## BaSrBi (I4/mmm), biaxial ε∥ = -2%, (001) plane
PBEsol results
volume: 38.5 Å3/atom

## Mg2Zn3O5 (Imm2)
rigid-ion Morse (force field) results
volume: 11.8 Å3/atom

## ordered Zn₀.₅Hg₀.₅La₂Se₄ (I4̄), biaxial ε∥ = +2%, (001) plane
PBE results
volume: 33.0 Å3/atom

## BiSe (Fm3̄m), under an applied pressure of 2 GPa
PBE results
volume: 28.3 Å3/atom
experimental value: BiSe (Fm-3m) at ambient pressure: volume = 26.87 Å³/atom (diffraction)

## CdTe (P6₃/mmc)
LDA results
volume: 26.7 Å3/atom
experimental value: CdTe (F-43m): volume = 34.01 Å³/atom (diffraction)

## NbMoN₂ (P3̄m1), 62% unlike-species pairs, P3̄m1 ordering
PET-OMAD-S (machine-learned potential) results
volume: 10.2 Å3/atom

## ordered Sc₀.₅In₀.₅N (P4/mmm), [001] axis strained uniaxially by +1%
LDA results
volume: 11.6 Å3/atom

## MgZn₂O₃ (Imm2), under an applied pressure of 10 GPa
r²SCAN results
volume: 11.1 Å3/atom

## Co₂PCl (P3m1)
PET-OMat-S (machine-learned potential) results
volume: 15.0 Å3/atom

## CsPd2O3 (R-3m)
MACE-MPA-0 (machine-learned potential) results
volume: 19.4 Å3/atom

## Cd3STe2 (Cm)
Stillinger-Weber (force field) results
volume: 30.7 Å3/atom

## ScNbSe₂Te₂ (P6̄m2)
r²SCAN+D3(BJ) results
volume: 25.9 Å3/atom